[DFT-r2SCAN] Ag₁₆Mg₇Ga₈GeF₅₆ (C2/m): energy of formation = -2.49 eV per atom
[DFT-HSE06] CuTaO₃ (C2/m): calculated least direct gap = 2.92 eV [measured: CuTaO3 (R-3c): band gap = 2.23 eV (powder, diffuse reflectance)]
[DFT-PBEsol] TaMn₃ (P3m1): shear modulus = 95 GPa, Young's modulus = 253 GPa
[DFT-r2SCAN] WNi₂(001) surface (Immm), no spin: surface energy = 2.95 J/m²